DFT results

L12 Ni3Al, +3.6% biaxial strain parallel to (110)
functional: SOGGA
magnetic moment per atom: 0.2 μB/atom
lab value: unstrained Ni3Al (L12, Pm-3m): saturation moment per atom = 0.0575 μB

SrVO2 (space group R-3m), lattice parameters set to CaVO2 values
functional: PBEsol+SOC
magnetic moment per atom: 0.6 μB/atom

Fe3Si (space group Fm-3m), -1.6% uniaxial strain along [001]
functional: HISS
magnetic moment per atom: 2.1 μB/atom
lab value: unstrained Fe3Si (Fm-3m): saturation moment per atom = 1.2 μB (saturation magnetization)

Cr2TiNbHf2N6 (space group C2)
functional: LDA
magnetic moment per atom: 0.3 μB/atom

Ti2AgAl3 (space group R-3m)
functional: HSE06
magnetic moment per atom: 0.3 μB/atom

spinel MgV2O4 (space group Fd-3m), +3% biaxial strain in the (001) plane, other dimensions held
functional: PBEsol
remark: not the ground state
magnetic moment per atom: 0.6 μB/atom

InCoF6 (space group R-3)
functional: PBEsol
magnetic moment per atom: 0.5 μB/atom

TiAg2 (space group Cmcm)
functional: PBEsol+SOC
remark: not the ground state
magnetic moment per atom: 0.2 μB/atom

Fe2CoIr6 (space group P-31m), biaxially strained by +4.5% in the (0001) plane, cell otherwise fixed
functional: PBEsol+SOC
magnetic moment per atom: 0.8 μB/atom

CuSeO3 (space group P-1), pressurized to 6 GPa
functional: HSE06+D3(BJ)
remark: not the ground state
magnetic moment per atom: 0.2 μB/atom
lab value: CuSeO3 (Pnma) at ambient pressure: saturation moment per atom = 0.16 μB (powder, SQUID magnetometry in 1 T)

CoV (space group Pm-3m)
functional: r2SCAN
magnetic moment per atom: 1.0 μB/atom

Mn3FeNi2 (space group P4/mmm), +1.5% biaxial strain in the (110) plane
functional: r2SCAN
magnetic moment per atom: 2.6 μB/atom